Formula	Symmetry	Method	Remark	Result	expt.
In2AlAs2Sb	Cm	PET-OMat-S (machine-learned potential)	without LO-TO splitting	highest Γ-point phonon frequency 324 cm⁻¹	-
Mg3Te2Se	Immm	PBEsol+D3(BJ)	-	lowest q = 0 optical phonon frequency ν_opt (minus sign if imaginary) 72.38 cm⁻¹	-
CuBiO2	C2/m	OFR2	-	average volume per atom 16.8 Å³/atom	-
LaIrGa5	P4/mmm	HSE03	-	single-crystal elastic constant C33 171.1 GPa; single-crystal elastic constant C44 55.33 GPa; Hill-averaged Poisson ratio 0.238; vL (polycrystal) 4.517 km s⁻¹; transverse elastic wave velocity in the polycrystal 2.650 km s⁻¹; θD from elastic constants 324.5 K	-
zinc-blende MnTe	-	TM	-	average volume per atom 31.0 Å³/atom	MnTe (P63/mmc): volume 25.25 Å³/atom (diffraction)
Ti4WRu	P4/mmm	MACE-MPA-0 (machine-learned potential)	without LO-TO splitting	highest Γ-point phonon frequency 289 cm⁻¹	-
AuZnAl4	I41/amd	r²SCAN	-	bulk resistivity at room temperature 7.2 micro-ohm cm	-
Ta4Pd5Au	Cmmm	GGA-PBEsol	-	formation energy per atom -0.30 eV per atom	-
AgRhO2	P63/mmc	r²SCAN	-	lowest q = 0 optical phonon frequency ν_opt (minus sign if imaginary) 30.91 cm⁻¹; lattice thermal conductivity (κxx + κyy + κzz)/3 at room temperature 60.82 W/m·K; κph(300 K) perpendicular to the c axis 72.01 W/m·K; κph ∥ c at room temperature 38.42 W/m·K; directionally averaged lattice thermal conductivity at room temperature without isotope scattering 61.54 W/m·K	-
MgZn2S2Se	P3m1	GGA-PBEsol	-	calculated smallest valence-to-conduction band gap at the same k-point 1.730 eV	-
IrRu3	Pm-3m	HSE	doubtful: it includes the strain energy of another functional's geometry	formation energy per atom 0.04 eV per atom	-
MgScRh	P-62m	r²SCAN	-	D(E) averaged from about 0.2 eV below to about 0.2 eV above EF 0.583 states/eV per atom	-